First-principles data

PBE0 run on SnGeSi₂O₈ (#5), substitutional iron impurity at the germanium site (Fe_{Ge}), substitution level 1/4 finished: computed largest energy gap near the Fermi level = 3.086 eV, computed energy separation between the highest filled and lowest empty states = 3.086 eV, cell spin magnetic moment = 4 μ_B, maximum site-projected spin moment = 3.089 μ_B
PET-OMat-S (machine-learned potential) run on In4GaSb3As2 (Cm) finished: polycrystalline shear modulus in the Voigt-Reuss-Hill approximation = 22.15 GPa, modulus of elasticity (Hill average) = 56.60 GPa, largest normal-mode wavenumber at the simulation cell's Brillouin-zone center = 222.3 cm-1, formation energy referenced to the Imm2 phases of In₄GaSb₅ and In₄GaAs₅ = 6.711 meV atom⁻¹, ν (Hill average) = 0.277, Vickers hardness H_V from an empirical formula = 3.345 GPa
LDA run on GaSb (remark: doubtful) finished: C11 = 75.64 GPa, C12 = 33.50 GPa [observed: C11 = 88.4 GPa (at 298 K, from ultrasonic wave velocities), C12 = 40.4 GPa (cubic, 298 K)]
MACE-MPA-0 (machine-learned potential) run on HfTiN (#65), (100) face, 3.5 Å thick film finished: surface energy per unit area = 1.91 J m-2
LDA run on Y₂C₂IBr (#8), two-dimensional crystal, 1 monolayer finished: D(E) averaged from about 0.2 eV below to about 0.2 eV above E_F = 0.295 states/eV per atom
PBE run on SnPbSi₂Ge₄ (#8) finished: mean Sn–neighbor distance (4 nearest neighbors) = 2.673 Å, mean Pb–neighbor distance (4 nearest neighbors) = 2.731 Å
PBE run on MgCd₂ZnTe₄ (#1), neutral antisite cadmium on the magnesium sublattice (Cd_{Mg}), calculated in a cell of 32 atoms finished: average nearest-neighbor outward relaxation at the defect site = 0.041 Å, maximum atomic displacement in the host lattice = 0.049 Å
PBE run on WMoS₄ (#6), two-dimensional crystal, 2-layer slab (remark: doubtful) finished: conduction band minimum below the vacuum level = 4.14 eV
PBEsol run on Al5As4Sb (I-4m2) finished: V/N = 24.1 Å3/atom
PBE+D3 run on ZnO, (101̄0) face, 8.5 Å thick film (remark: doubtful: it includes the strain energy of another functional's geometry) finished: surface energy per unit area = 1.14 J m-2
PBEsol run on Ta₂NbTe₆ (#12), (010) face, 7.2 Å thick film finished: average nearest-neighbor distance ⟨d_NN⟩ = 2.637 Å, slab thickness between the outermost nuclei = 6.370 Å, minimum atomic pair distance r_min = 2.582 Å
PBE run on YPbPSe (#123) finished: cell length a = 4.181 Å, unit cell dimension c = 5.955 Å, calculated density = 6.479 g cm⁻³, average nearest-neighbor distance ⟨d_NN⟩ = 2.956 Å, minimum atomic pair distance r_min = 2.956 Å
PBE run on Fe (#225), (111) face, 17.7 Å thick film (remark: doubtful) finished: D(E) averaged from about 0.2 eV below to about 0.2 eV above E_F = 1.782 states/eV per atom
PBEsol run on Fe₃Sn (#225), (110) face, 6.3 Å thick film finished: surface energy per unit area = 1.79 J m-2
PET-OMAD-S (machine-learned potential) run on NbO2 (C2/m), (001) surface, 12.6 Å film finished: surface energy per unit area = 0.71 J m-2
PBEsol+U run on Zr₆Co₄GeSi₅ (#8), neutral oxygen interstitial (Oᵢ), calculated in a cell of 48 atoms finished: D(E) averaged from about 0.4 eV below to about 0.4 eV above E_F = 0.675 states/eV per atom